Calculations on the (1 1 0) surface plane of tetragonal TaP (tantalum phosphide) (No. 109) (4.7-Å-thick slab) with DFT (PBEsol) yield a mean distance to the nearest neighbour of 2.481 Å, a distance between the film's outermost nuclei of 3.822 Å and a shortest distance between two atoms of 2.448 Å. Calculations on Cl at the Se position (ClSe) (next to 3 W) in trigonal TaWSe2Te2 (No. 156) (on 1 of 8 sublattice sites) with DFT (r2SCAN) (remark: doubtful: it includes the strain energy of another functional's geometry) yield a substitution energy of 0.68 eV. Calculations on the (0 0 1) surface plane of B1 aluminum nitride (6.1-Å-thick slab) with PBE0@PBE yield an electron affinity of 1.06 eV. As measured, AlN (P63mc) has an electron affinity of 1.9 eV. Calculations on an atomically thin sheet of Sb2Se3 (antimony selenide) with DFT (PBEsol) yield an electron affinity of 4.94 eV. With DFT (PBE), we obtain for a neutral Ga-site vacancy (VGa) (site 3 of 4) in a sheet of Ga4In2SeS5 (36-atom cell, chemical potentials of the pure elements) a formation energy of 2.78 eV. Calculations on orthorhombic ordered Cd0.8Zn0.2Te (No. 44) with bond-order (force field) yield a bulk modulus of 40 GPa. Calculations on the (0 1 0) surface plane of monoclinic Nb2Ta2HfC5 (No. 8) (8.9-Å-thick slab) with PET-OMAD-S (machine-learned potential) yield a surface energy of 1.61 J/m2. Calculations on the (1 0 0) surface plane of monoclinic ordered W0.4Mo0.6 (No. 12) (12.8-Å-thick slab) with DFT (PBE) (remark: doubtful: it includes the strain energy of another functional's geometry) yield a surface energy of 3.08 J/m2. With MACE-MPA-0 (machine-learned potential), we obtain for HfZrSn2Si4O16 (P-4m2) a formation energy of -2.76 eV/atom. With DFT (PBE), we obtain for trigonal TiHf2C3 (No. 164) (remark: doubtful: it includes the strain energy of another functional's geometry) a formation energy of -0.90 eV/atom. Calculations on the (11-20) surface plane of trigonal Al2InP2As (No. 156) (8.0-Å-thick slab) with DFT (PBEsol) yield an ionization potential of 5.48 eV. Calculations on EuGe2-type barium disilicide with DFT (PBEsol) yield a volume of 24.6 Å³/atom. Experimentally, it has a volume of 25.20 Å³/atom (diffraction).